Simulation summary

When CdMg4S3Se2 (R3m) is calculated with r²SCAN (remark: without LO-TO splitting), the top zone-centre optical mode is 395 cm^-1.

When rhombohedral antimony (#166) is calculated with PET-OMAD-S (machine-learned potential) (remark: without LO-TO splitting), the top zone-centre optical mode is 135 cm^-1. Experimentally, it has a highest zone-centre phonon of 155.8 cm⁻¹ (single crystal, 7 K, femtosecond pump-probe reflectivity).

When monoclinic ordered Cd0.5Zn0.5Cl2 (#12) is calculated with PET-OMAD-S+D3(BJ) (machine-learned potential) (remark: without LO-TO splitting), the top zone-centre optical mode is 250 cm^-1.

When tetragonal CuGaBSe4 (#82) is calculated with MACE-MPA-0 (machine-learned potential) (remark: without LO-TO splitting), the top zone-centre optical mode is 489 cm^-1.

We ran r²SCAN on cubic gallium(III) phosphide (remark: without LO-TO splitting) and found that its top zone-centre optical mode is 368 cm^-1. In the lab, it shows a highest zone-centre phonon of 366 cm⁻¹ (300 K, infrared reflectivity).

When tetragonal HfNbRu2Mo4 (#123) is calculated with SevenNet-0 (machine-learned potential) (remark: without LO-TO splitting), the top zone-centre optical mode is 196 cm^-1.

When tetragonal MnFeNi6 (#123) is calculated with PET-OMat-S (machine-learned potential) (remark: without LO-TO splitting), the top zone-centre optical mode is 286 cm^-1.

When In2WO6 (P42/mnm) is calculated with PET-MAD-S 1.6 (machine-learned potential) (remark: without LO-TO splitting), the top zone-centre optical mode is 849 cm^-1.

When monoclinic ordered Hf0.125Ti0.875Si (#6) is calculated with PET-MAD-S 1.6 (machine-learned potential) (remark: without LO-TO splitting), the top zone-centre optical mode is 445 cm^-1.

When monoclinic HfSnO4 (#14) (+2% [001] uniaxial strain) is calculated with GGA-PBEsol (remark: without LO-TO splitting), the top zone-centre optical mode is 759 cm^-1.

We ran MACE-MPA-0 (machine-learned potential) on La2FeVS6 (Fm-3m) (remark: without LO-TO splitting) and found that its top zone-centre optical mode is 288 cm^-1.

When orthorhombic BaPb2Zr3O9 (#38) is calculated with MACE-MPA-0 (machine-learned potential) (remark: without LO-TO splitting), the top zone-centre optical mode is 719 cm^-1.

We ran GGA-PBEsol on Hg6SeS2Te3 (P31m) (on the lattice of Cd6SeS2Te3) (remark: without LO-TO splitting) and found that its top zone-centre optical mode is 257 cm^-1.

We ran GGA-PBE on rhombohedral BaMgC2O6 (#166) (biaxially strained by +2.25% in the (10-10) plane) (remark: without LO-TO splitting) and found that its top zone-centre optical mode is 1415 cm^-1.

We ran GFN1-xTB (tight binding) on trigonal Ge5C3 (#156) (remark: doubtful: this method may have relaxed the cell to another structure than the given one; without LO-TO splitting) and found that its top zone-centre optical mode is 922 cm^-1.

We ran MACE-MPA-0 (machine-learned potential) on tetragonal Pb2FeSnO6 (#123) (remark: without LO-TO splitting) and found that its top zone-centre optical mode is 666 cm^-1.

We ran PET-OMAD-S (machine-learned potential) on BaTaO3 (Pm-3m) (+3% biaxial strain in the (111) plane) (remark: without LO-TO splitting) and found that its top zone-centre optical mode is 526 cm^-1.

We ran GGA-PBEsol on tetragonal beryllium selenate (#82) (same cell size and shape as BeSO4) (remark: without LO-TO splitting) and found that its top zone-centre optical mode is 871 cm^-1.

When hcp La (P63/mmc) (-1.6% biaxial strain in the (0001) plane) is calculated with GGA-PBEsol (remark: without LO-TO splitting), the top zone-centre optical mode is 81 cm^-1.

When orthorhombic GeSi2 (#44) is calculated with r²SCAN (remark: without LO-TO splitting), the top zone-centre optical mode is 487 cm^-1.

We ran SevenNet-l3i5 (machine-learned potential) on orthorhombic BaPbSn2O6 (#38) (remark: without LO-TO splitting) and found that its top zone-centre optical mode is 641 cm^-1.

When Ge7Si (Pmm2) (+3% biaxial strain in the (100) plane, other dimensions held) is calculated with GFN1-xTB (tight binding) (remark: without LO-TO splitting), the top zone-centre optical mode is 275 cm^-1.

When Sc3C2Br (P-3m1) is calculated with GGA-PBEsol (remark: without LO-TO splitting), the top zone-centre optical mode is 604 cm^-1.

When monoclinic Ga3B3As2Sb4 (#8) is calculated with PET-OMAD-S (machine-learned potential) (remark: without LO-TO splitting), the top zone-centre optical mode is 577 cm^-1.

We ran PET-OMat-S (machine-learned potential) on hexagonal Ca3Ag3P2Sb (#174) (same cell size and shape as Ca3Ag3P2As) (remark: without LO-TO splitting) and found that its top zone-centre optical mode is 250 cm^-1.

We ran PET-OMAD-S (machine-learned potential) on orthorhombic platinum silicide (#62) (biaxially strained by -2% in the (001) plane) (remark: without LO-TO splitting) and found that its top zone-centre optical mode is 419 cm^-1.

We ran BLYP+U on cubic tungsten(VI) oxide (remark: without LO-TO splitting) and found that its top zone-centre optical mode is 544 cm^-1.

When rhombohedral MgS2 (#166) (shear strain of +1.5% between the [0001] and [1-100] directions) is calculated with GGA-PBEsol (remark: without LO-TO splitting), the top zone-centre optical mode is 508 cm^-1.

When monoclinic GaAlO3 (biaxially strained by +3.6% in the (010) plane) is calculated with GGA-PBE (remark: without LO-TO splitting), the top zone-centre optical mode is 734 cm^-1.

When a two-dimensional structure of zirconium diselenide is calculated with GGA-PBEsol (remark: without LO-TO splitting), the top zone-centre optical mode is 257 cm^-1.

We ran MACE-MPA-0 (machine-learned potential) on trigonal TiOsAs (#157) (remark: without LO-TO splitting) and found that its top zone-centre optical mode is 306 cm^-1.

When rock-salt lithium bromide (#225) (shear strain of +3.6% between the [001] and [110] directions) is calculated with GGA-PBE (remark: without LO-TO splitting), the top zone-centre optical mode is 143 cm^-1. In the lab, LiBr (Fm-3m) shows a highest zone-centre phonon of 170 cm⁻¹ (film, far-infrared transmission).